crystal  space group  case  theory  remark  result  experiment
Hg1 S3 Zn2  R3m, rhombohedral  -  DFT-PBEsol  -  theoretical lowest direct band-gap energy E_dir 0.669 eV  -
SrSn4Se5  Immm  -3% uniaxial strain along [010]  DFT-r2SCAN  -  theoretical lowest direct band-gap energy E_dir 0.257 eV  -
Ca1 O8 S1 Zr2  Cmmm, orthorhombic  -  DFT-HSE06  -  theoretical lowest direct band-gap energy E_dir 3.798 eV  -
C2 Cs1 O2  C2/m, monoclinic  -1.2% [010] uniaxial strain  DFT-HSE06  -  theoretical lowest direct band-gap energy E_dir 4.291 eV  -
In1 O4 Ta1  Cmmm, orthorhombic  -  HISS  -  theoretical lowest direct band-gap energy E_dir 4.977 eV  -
H6 Os1 Th1  R-3m, rhombohedral  -  DFT-HSE06  -  theoretical lowest direct band-gap energy E_dir 3.695 eV  -
SrCaBr4  Cmmm  on the lattice of SrCaCl4  evGW@r2SCAN  -  theoretical lowest direct band-gap energy E_dir 8.184 eV  -
LiCl  F-43m  -  DFT-r2SCAN  -  theoretical lowest direct band-gap energy E_dir 6.813 eV  LiCl (Fm-3m): band gap = 9.5 eV (approximate, exciton absorption not clearly separated, optical absorption)
AlSeCl7  P1  at 2 GPa  mBJ  -  theoretical lowest direct band-gap energy E_dir 3.583 eV  -
Br1 Cl1 H2 Na4  P2/m, monoclinic  at 6 GPa  MN15  -  theoretical lowest direct band-gap energy E_dir 6.715 eV  -
Li3 Se4 Ta1  P-43m, cubic  -  DD-RSH-CAM  -  theoretical lowest direct band-gap energy E_dir 5.072 eV  -
Li3OI  Pm-3m  -  DFT-HSE06  -  theoretical lowest direct band-gap energy E_dir 5.351 eV  -
Al3 B1 P4  P-4m2, tetragonal  -  DD-RSH-CAM  -  theoretical lowest direct band-gap energy E_dir 1.866 eV  -
Y2Sc2AlN5  R3m  -  optB86b-vdW  -  theoretical lowest direct band-gap energy E_dir 1.013 eV  -
BeCuInSe3  Cm  on the lattice of BeCuGaSe3  DFT (LDA)  -  theoretical lowest direct band-gap energy E_dir 0.442 eV  -
Ge1 Si5  Imm2, orthorhombic  -0.75% [010] uniaxial strain  DFT-HSE06  -  theoretical lowest direct band-gap energy E_dir 1.654 eV  -
Ba1 O3 P1  Fm-3m, cubic  -  GW (G0W0@r2SCAN)  -  theoretical lowest direct band-gap energy E_dir 3.014 eV  -
O2 S1 Sc2  P-3m1, trigonal  -  DFT-HSE06  -  theoretical lowest direct band-gap energy E_dir 3.931 eV; directional harmonic mean hole mass ⟨1/mh*⟩⁻¹ 0.684 m_0  -
Mg1 Se1  P42/mnm, tetragonal  -  GW (G0W0@HSE06)  -  theoretical lowest direct band-gap energy E_dir 4.560 eV  Mg1 Se1 (zincblende, F-43m): band gap = 4.0 eV
Rh1 S1 Sb1  P213, cubic  -  DFT-HSE06  -  theoretical lowest direct band-gap energy E_dir 1.836 eV  -
Ba3 O9 Pb1 Zr2  P-3m1, trigonal  -  LAK  -  theoretical lowest direct band-gap energy E_dir 3.630 eV  -
Cd1 O2 Zn1  Pmn21, orthorhombic  -  DFT-r2SCAN  -  theoretical lowest direct band-gap energy E_dir 0.526 eV  -
Cu1 Ge1 In1 S4  I-4, tetragonal  -  DFT-HSE06  -  theoretical lowest direct band-gap energy E_dir 2.411 eV  -
Ge1 Se2  Fdd2, orthorhombic  -  DFT-r2SCAN  -  theoretical lowest direct band-gap energy E_dir 1.993 eV  Ge1 Se2 (P21/c): band gap = 2.74 eV (at an unstated temperature)
As1 Ca2 Li1 O1  P4/mmm, tetragonal  -  DFT-HSE06  -  theoretical lowest direct band-gap energy E_dir 1.131 eV  -
rock-salt InN  Fm-3m  +2.25% shear strain between [110] and [001]  DFT (LDA)  doubtful: the gap is so narrow that the bands may be crossed or inverted  theoretical lowest direct band-gap energy E_dir 0.850 eV  unstrained InN (P63mc): band gap = 0.7 eV (approximate)
O1 Sn1  Pmn21, orthorhombic  sheared by +2.25% between the [100] and [010] axes  HISS  -  theoretical lowest direct band-gap energy E_dir 3.050 eV  unstrained O1 Sn1 (P4/nmm): smallest direct gap = 2.5 eV
Hf1 O8 Si2 Zr1  I-4, tetragonal  (001) in-plane biaxial strain of -1.2%  HSEsol  -  theoretical lowest direct band-gap energy E_dir 6.344 eV  -
Cd1 O16 W4 Zn3  P2, monoclinic  cell parameters taken from MgZn3W4O16  DFT-PBEsol  -  theoretical lowest direct band-gap energy E_dir 2.923 eV  -
Li2AlGaSe4  I-4  -  DFT-HSE06  -  theoretical lowest direct band-gap energy E_dir 3.582 eV; directional harmonic mean hole mass ⟨1/mh*⟩⁻¹ 0.530 m_0; shear modulus (VRH average) 19.80 GPa; VRH-averaged elastic modulus E 50.96 GPa; second-order elastic constant C11 57.84 GPa; second-order elastic constant C12 24.84 GPa  -
ScSbSe3  P21/m  -  DFT-HSE06  -  theoretical lowest direct band-gap energy E_dir 1.438 eV  -
Cs2 Li1 Sb1  F-43m, cubic  -  DD-RSH-CAM  -  theoretical lowest direct band-gap energy E_dir 1.558 eV  -